Simulation summary

- Cu2 Ni1 Se4 Si1 (#42): OFR2 density of states within about 0.4 eV of the Fermi level 0.563 states/eV per atom, largest spin moment on one atom 0.727 μB
- Ga2 N5 P1 Si2 Sr2 (#1): vdW-DF2 electron effective mass 0.42 m_e
- Pb1 Sc1 (#63): LDA (VWN) calculated band gap 0.00 eV
- As1 Ga2 In2 Sb3 (#8), at 3 GPa: GGA-PBEsol lowest optical phonon at the zone centre (negative if imaginary) 30.36 cm⁻¹
- cubic boron nitride, +2.4% uniaxial strain along [001]: optB88-vdW energy relative to the unstrained cell 7.490 meV/atom, uniaxial stress, positive in tension 17.42 GPa
- Al1 Bi1 O4 (#63): GW (G0W0@HSE06) calculated band gap 2.50 eV
- hafnium indium carbide MAX phase: SevenNet-0 (machine-learned potential) volume 17.9 Å³/atom
- Ge2 Mn2 Y1 (#139): r²SCAN lattice constant a 4.082 Å, lattice constant c 10.98 Å, density 6.242 g/cm³, mean distance to the nearest neighbour 2.635 Å [lab value: a = 3.984 Å (293 K, neutron powder diffraction), density = 6.63 g/cm³ (ThCr2Si2 type, powder, 293 K, from lattice constants, neutron diffraction)]
- Cu2 Mg1 Rh1 (#139): SG4 density of states within about 0.2 eV of the Fermi level 0.549 states/eV per atom, mean Fermi velocity 4.299 10⁵ m/s
- Cu1 In1 Zn1 Zr1 (#216): GGA-PBEsol volume 16.7 Å³/atom
- Cu1 W5 (#123): HSE06 calculated band gap 0.00 eV
- Ag2 La2 S5 Se1 Sr2 (#8): HSE06 (remark: doubtful: it includes the strain energy of another functional's geometry) energy of mixing from SrLaAgSe3 and SrLaAgS3 in the C2/m structure 10.88 meV/atom
- Al1 Co4 Ge1 In2 (#47), +1.5% biaxial strain in the (001) plane: GAM volume 14.0 Å³/atom
- Cd2 Se3 Te2 Zn3 (#160), +1% biaxial strain in the (11-20) plane, other dimensions held: r²SCAN lowest optical phonon at the zone centre (negative if imaginary) 26.12 cm⁻¹
- Be1 Cd2 S3 (#36): GGA-PBEsol mean electronic relative permittivity 6.038, long-wavelength refractive index (mean over directions) 2.457
- ZnSiN2 (I-42d), -1% biaxial strain in the (001) plane: GGA-PBEsol calculated band gap 3.33 eV
- Ag1 B1 Co2 O4 (#121): HSE12 (remark: not the ground state) electron effective mass 0.37 m_e
- Bi1 Hg1 Li1 Mg1 (#216): WC formation energy -0.47 eV/atom
- Cd2 Hg1 Te4 Zn1 (#6): OFR2 volume 32.6 Å³/atom
- MgGa2Se2Te2 (C2): r²SCAN (remark: doubtful) electron effective mass 0.22 m_e
- Cu2YGaS4 (I-4): r²SCAN (remark: without LO-TO splitting) highest zone-center phonon 341 cm-1
- Ag1 Ga4 Ru2 (#139): HSE06 elastic constant C33 261.3 GPa, elastic constant C44 78.85 GPa, Poisson's ratio (Hill average) 0.345
- pseudocubic Si3P4 (P-43m): HSE06 calculated smallest direct gap 1.139 eV
- B1 Ga1 P2 (#160), +3% biaxial strain in the (0001) plane: evGW@r²SCAN calculated band gap 1.66 eV